Computed values

compound & symmetry & system & theory & cell volume per atom [Å^3/atom] & experimental value \\
\hline
Cs$_6$OCl$_4$ & R$\bar{3}$c & (0001) in-plane biaxial strain of -1% & MACE-MPA-0 (machine-learned potential) & 40 & unstrained Cs6OCl4 (R-3c): volume = 38.18 Å³/atom (diffraction) \\